Computed values

Within PET-OMat-S (machine-learned potential), Mo3Sn2Ge5 [I-4m2] is found to have a formation energy from the elements of 0.53 eV/atom.

Within PBE+SOC, Pt2GeSi [P21/m] is found to have a density of states within about 0.2 eV of the Fermi energy of 0.253 states/eV per atom.

Within Stillinger-Weber (force field), zinc-blende ZnS [F-43m] (+2.4% shear strain between [001] and [110]) is found to have an E(ε) − E(0) of 0.855 meV atom⁻¹ and a shearing stress (τ) of 0.587 GPa.

Al2SeS [P-6m2] was studied in PBE+D3(BJ), where its reciprocal of the direction-averaged inverse hole effective mass equals 0.512 m_e, its G_Hill equals 19.40 GPa, its Young's modulus E in the Hill approximation equals 48.54 GPa, its C11 equals 101.2 GPa and its C12 equals 26.94 GPa.

Within PET-MAD-S 1.6 (machine-learned potential), Au5V4 [I4/mmm] is found to have a frequency of the lowest Γ-point optical mode (negative values denote imaginary frequencies) of -30.38 cm^-1.

NiTiLa2O6 [Fm-3m] was studied in LAK, where its highest spin magnetic moment among all atomic sites equals 1.662 μ_B. Measurements on NiTiLa2O6 (P21/c) find an ordered moment of 2.05 μB (for Ni, 1.5 K, neutron powder diffraction).

BiLiO3 [R-3c] (at the lattice parameters of LiNbO3) was studied in r²SCAN, where its electron effective mass equals 0.59 m_e.

NiCoCaAs2 [I-4m2] (biaxially strained by -2% in the (110) plane) was studied in PBEsol, where its density of states within about 0.2 eV of the Fermi energy equals 0.735 states/eV per atom, its spin polarization around the Fermi energy equals -24.39 %, its highest spin magnetic moment among all atomic sites equals 0.536 μ_B, its E(ε) − E(0) equals 3.747 meV atom⁻¹ and its mean in-plane stress σ∥ (positive = tensile) equals -2.006 GPa.

CuCoTe3 [C2/m] (biaxially strained by +1% in the (001) plane) was studied in rev-vdW-DF2, where its atomic volume equals 22.2 Å³/atom.

Within PBE, Sn2SSe [Amm2] (remark: doubtful: it includes the strain energy of another functional's geometry) is found to have a formation energy from the elements of -0.42 eV/atom.

Within PBEsol, GeSb2Se2Te2 [Imm2] is found to have a formation energy from the elements of -0.09 eV/atom.

Within r²SCAN, ZrPbSr2O6 [Fm-3m] (P = 2.5 GPa) (remark: without LO-TO splitting) is found to have a highest-frequency Γ mode without LO–TO splitting of 829 cm^-1.

Zr6Ba2BCl17 [I4/m] (P = 1 GPa) was studied in PBEsol, where its a equals 11.27 Å, its c equals 9.789 Å, its mass per unit volume equals 3.837 g/cm3, its average nearest-neighbor distance equals 2.521 Å, its distance from boron to the closest atom in its first coordination shell equals 2.277 Å and its longest center-to-vertex distance in the B coordination polyhedron equals 2.299 Å. Experiment gives Zr6Ba2BCl17 (I4/m) at ambient pressure a = 11.473, c = 9.881 Å (diffraction).

InAgSe2 [I41/amd] was studied in PET-MAD-S 1.6 (machine-learned potential), where its formation energy from the elements equals -0.44 eV/atom. Experimentally, InAgSe2 (I-42d) has a formation enthalpy of -241.8 kJ/mol.

HfZrCr4N6 [P3m1] was studied in rSCAN, where its density of states within about 0.4 eV of the Fermi energy equals 0.180 states/eV per atom, its spin polarization around the Fermi energy equals -32.24 % and its highest spin magnetic moment among all atomic sites equals 2.841 μ_B.

Within HSE06@PBE, ilmenite-type ZnGeO3 [R-3] is found to have a theoretical energy gap of 3.86 eV.

Within PW91, AlZnCuFe [P4mm] (P = 8 GPa) is found to have a theoretical energy gap of 0.00 eV.

Within HSE06@PBE, ZrSi2O6 [C2] (-1% [100] uniaxial strain) is found to have a theoretical smallest valence-to-conduction band gap at the same k-point of 7.094 eV.

VNbO5 [Cm] (biaxially strained by +0.8% in the (001) plane) was studied in PBEsol, where its theoretical energy gap equals 1.57 eV.

TiZrBa2O6 [Amm2] (biaxially strained by -3% in the (001) plane) was studied in rigid-ion Morse (force field) (remark: doubtful), where its atomic volume equals 13.3 Å³/atom.

PbMg5 [R32] was studied in PBEsol, where its atomic volume equals 23.3 Å³/atom.

YFe2Si2 [I4/mmm] was studied in PBEsol, where its c-axis resistivity–mean free path product equals 8.222 10⁻¹⁶ Ω m².

W2NbTa [P2/m] (-2% [100] uniaxial strain) was studied in PBE, where its theoretical energy gap equals 0.00 eV.

Ge4S7Se [R3m] was studied in MACE-MPA-0 (machine-learned potential), where its frequency of the lowest Γ-point optical mode (negative values denote imaginary frequencies) equals 82.32 cm^-1.